Calculated properties

SnHfO$_3$ [R$\bar{3}$], (0001) biaxial strain, ε$_∥$ = -4.5%, ε$_⊥$ = 0
functional: rev-vdW-DF2
theoretical smallest direct gap: 2.861 eV

AgAlO$_2$ [R$\bar{3}$m]
functional: mBJ
theoretical smallest direct gap: 3.517 eV

ordered W$_{0.5}$Mo$_{0.5}$Se$_{1.5}$Te$_{0.5}$ [P3m1], -2.25% axial strain along [1$\bar{1}$00] at fixed cross-section
functional: DFT-LDA
energy relative to the unstrained cell: 6.866 meV/atom
uniaxial stress, positive in tension: -4.646 GPa

Cs$_3$PtF$_5$ [P4/mbm]
functional: r2SCAN meta-GGA
formation energy: -2.45 eV per atom

InAlO3 [R3c], +1.5% uniaxial strain along [1-100]
functional: DFT-LDA
theoretical band gap: 2.33 eV

ordered In$_{0.5}$Ga$_{0.5}$N [R3m], ε_[0001] = +0.5%, uniaxial
functional: DFT (PBEsol)
energy relative to the unstrained cell: 0.263 meV/atom
uniaxial stress, positive in tension: 1.375 GPa

ordered Cs$_{0.5}$Rb$_{0.5}$Cl$_{0.5}$I$_{0.5}$ [P4mm], -2.4% isotropic strain within the (001) plane
functional: DFT (PBEsol)
lattice constant a: 4.871 Å
lattice constant c: 7.688 Å
density: 3.466 g/cm³
mean distance to the nearest neighbour: 3.324 Å
shortest distance from Rb to its first shell of neighbours: 3.182 Å
longest distance from Rb to its first shell of neighbours: 3.476 Å

ordered Sn$_{0.5}$Ge$_{0.5}$Se$_{0.5}$S$_{1.5}$ [P1], ε_[001] = -1.5%, uniaxial
functional: r2SCAN meta-GGA
theoretical smallest direct gap: 2.209 eV

IrRhCu$_6$ [P$\bar{6}$m2], at 12 GPa
functional: DFT (PBE)
density of states within about 0.2 eV of the Fermi level: 0.866 states/eV per atom

ordered Ga$_{0.5}$Al$_{0.5}$Sb [P$\bar{4}$m2]
functional: HSE06@PBE
theoretical band gap: 1.05 eV

PbZnI4 [P3m1]
functional: DFT (PBEsol)
hole mass (harmonic mean over directions): 0.777 m_e

NiAs-type MoN [P63/mmc], +1.5% uniaxial strain along [1-100], other dimensions held
functional: DFT (PBEsol)
mean distance to the nearest neighbour: 2.165 Å
shortest distance from Mo to its first shell of neighbours: 2.165 Å
longest distance from Mo to its first shell of neighbours: 2.168 Å

BN [P$\bar{6}$m2], +1% isotropic strain within the (0001) plane
functional: HSE06@PBE
theoretical band gap: 5.62 eV
experiment: unstrained BN (P-6m2): optical gap 6.04 eV (deep-UV cryogenic micro-photoluminescence of the exciton)

HfTiC2 [P4/mmm]
functional: r2SCAN meta-GGA
volume: 11.4 Å³ per atom

ordered Mg$_{0.5}$Cd$_{0.5}$PbO$_2$ [I4mm]
functional: rVV10
remark: doubtful: the gap is so narrow that the bands may be inverted
electron effective mass: 0.31 electron masses

Ba$_2$NiWO$_6$ [Fm$\bar{3}$m]
functional: DFT (PBEsol)
formation energy: -2.41 eV per atom

ordered Hf$_{0.5}$Zr$_{0.5}$Ge$_{0.5}$Si$_{0.5}$S$_4$ [I$\bar{4}$]
functional: MACE-MPA-0 (machine-learned potential)
formation energy: -0.86 eV per atom

ordered Sn$_{0.25}$Si$_{0.75}$O$_2$ [Cmmm]
functional: DFT-LDA
theoretical smallest direct gap: 3.445 eV

hcp Fe [P63/mmc]
functional: DFT (PBEsol)
bulk modulus: 324 GPa
experiment: Fe (Im-3m): bulk modulus 168.3 GPa (isothermal)

Ni
functional: DFT (PBE)
bulk modulus: 199 GPa
experiment: bulk modulus 177 GPa (polycrystal, 293 K, soft)

LaMn$_4$Ga$_8$ [I4/mmm]
functional: DFT (PBE)
magnetic moment: 0.70 μB per atom

Sr$_3$VMnO$_8$ [R3m]
functional: DFT (PBEsol)
largest spin moment on one atom: 1.581 μB

ScGa2AlO6 [R3]
functional: PBE0
theoretical band gap: 6.68 eV

Ga$_2$AlP$_2$As [I$\bar{4}$m2], with the lattice vectors of In$_2$AlP$_2$As
functional: MACE-MPA-0 (machine-learned potential)
shear modulus (Hill average): 32.86 GPa
Young's modulus (Hill average): 74.51 GPa
elastic constant C11: 84.60 GPa
elastic constant C12: -0.66 GPa
elastic constant C13: 17.68 GPa
elastic constant C33: 66.36 GPa

MnFeNi$_2$ [C2/m]
functional: MACE-MPA-0 (machine-learned potential)
remark: not the ground state
lowest optical phonon at the zone centre (negative if imaginary): 111.3 cm⁻¹

kotoite-type Mg$_3$B$_2$O$_6$, +1.5% isotropic strain within the (010) plane
functional: WC
theoretical band gap: 5.19 eV

NbMo$_3$Te$_8$ [P$\bar{6}$m2]
functional: PET-MAD-S 1.6 (machine-learned potential)
remark: doubtful: it includes the strain energy of another functional's geometry
formation energy: -0.36 eV per atom

SrPbHf$_2$O$_6$ [I$\bar{4}$2m], with the lattice vectors of SrPbTi$_2$O$_6$
functional: AM05
theoretical smallest direct gap: 3.510 eV

ordered Si$_{0.5}$Ge$_{0.5}$ [Pmna], (001) biaxial strain, ε$_∥$ = -3%, ε$_⊥$ = 0
functional: r2SCAN meta-GGA
energy relative to the unstrained cell: 26.58 meV/atom
mean in-plane stress, positive in tension: -6.948 GPa

Au2S [Pn-3m]
functional: DFT (PBE)
lowest optical phonon at the zone centre (negative if imaginary): 29.78 cm⁻¹

Pb$_2$CuCdO$_4$ [P4/mmm]
functional: MACE-MPA-0 (machine-learned potential)
lowest optical phonon at the zone centre (negative if imaginary): -117.5 cm⁻¹

BaFe$_2$SnO$_6$ [P4/mmm]
functional: PET-OMat-S (machine-learned potential)
remark: without LO-TO splitting
highest zone-center phonon: 562 cm⁻¹